Bulk modulus, by material and method

Te-I. Calculations give 20.83 GPa with PBE, 30.55 GPa with AM05, 34.45 GPa with PET-OMat-S+D3(BJ) (machine-learned potential), 16.37 GPa with r²SCAN and 36.61 GPa with PBEsol. In the lab it is 23 GPa (measurement temperature between 1 and 300 K), 23.02 GPa (hexagonal), 22 GPa (trigonal) and 19 GPa.

ferroelectric LiTaO3 (R3c). Calculations give 120.5 GPa with PBE, 133.9 GPa with r²SCAN, 140.2 GPa with LDA, 128 GPa with PET-OMAD-S (machine-learned potential) and 130.6 GPa with PBEsol. In the lab it is 126.36 GPa (trigonal, 298 K, Hill average of measured adiabatic single-crystal elastic constants), 124.6 GPa (single crystal, 298 K, constant E, Reuss value from measured single-crystal elastic constants) and 125.9 GPa (single crystal, 298 K, constant E, Reuss value from measured single-crystal elastic constants).

cubic ReO3. Calculations give 242.9 GPa with PBE, 246.6 GPa with optB88-vdW, 265 GPa with r2SCAN+SOC, 266 GPa with r²SCAN and 258.7 GPa with PBEsol. Measurements give 211 GPa (from measured elastic constants) and 200 GPa (isothermal, linear PV fit).

Ge3N4 (P31c). Calculations give 161 GPa with MACE-MPA-0 (machine-learned potential), 170.5 GPa with PET-OMAD-S (machine-learned potential), 174.1 GPa with PBEsol, 179.8 GPa with PET-MAD-S 1.6 (machine-learned potential) and 186 GPa with r²SCAN. Experiment gives 178 GPa (α).

rock-salt AgCl (Fm-3m). Calculations give 42.7 GPa with PBE0, 51 GPa with rVV10, 42.25 GPa with PBE, 57.09 GPa with PBEsol and 53.3 GPa with SCAN. In the lab it is 44.2 GPa (single crystal, 298 K, from single-crystal elastic constants) and 44 GPa.

trigonal Te (P3121). Calculations give 38.42 GPa with PBE+D4, 41.46 GPa with LDA, 36.36 GPa with PBE+D3(BJ), 20.86 GPa with PBE and 16.27 GPa with r²SCAN. Experiment gives 23.02 GPa (hexagonal), 23.3 GPa (298 K) and 23 GPa (298 K, isothermal).

Sc4C3 (I-43d). Calculations give 110.2 GPa with PET-OMat-S (machine-learned potential), 118 GPa with r²SCAN, 121.7 GPa with AFQMC on the volume (with the RPA's size correction), 123.8 GPa with PBEsol and 121.3 GPa with HSE06. Measurements give 157 GPa.

kalsilite (KAlSiO4) (P63). Calculations give 65 GPa with r²SCAN. Experiment gives 58.6 GPa (powder, synchrotron X-ray diffraction to 6.1 GPa at room temperature).

layered perovskite K2NiF4. Calculations give 59 GPa with r2SCAN+rVV10 and 55 GPa with r2SCAN+U. In the lab it is 56.3 GPa (powder, 298 K, high-pressure XRD).

Cs4PbCl6 (R-3c). Calculations give 16 GPa with r2SCAN+rVV10. Measurements give 13.2 GPa (trigonal phase I, single crystal, 300 K, high-pressure single-crystal X-ray diffraction).

L12 Cu3Au (Pm-3m). Calculations give 140.8 GPa with PBE, 137 GPa with PBE0, 191 GPa with LDA, 170.5 GPa with PBEsol and 161 GPa with r²SCAN. Measurements give 152 GPa.

rock-salt RbI (Fm-3m). Calculations give 14.65 GPa with LDA, 11 GPa with r²SCAN, 8.79 GPa with AM05, 9.84 GPa with PBE0 and 9.87 GPa with HSE06. Experiment gives 10.6 GPa (300 K) and 11.1 GPa (300 K).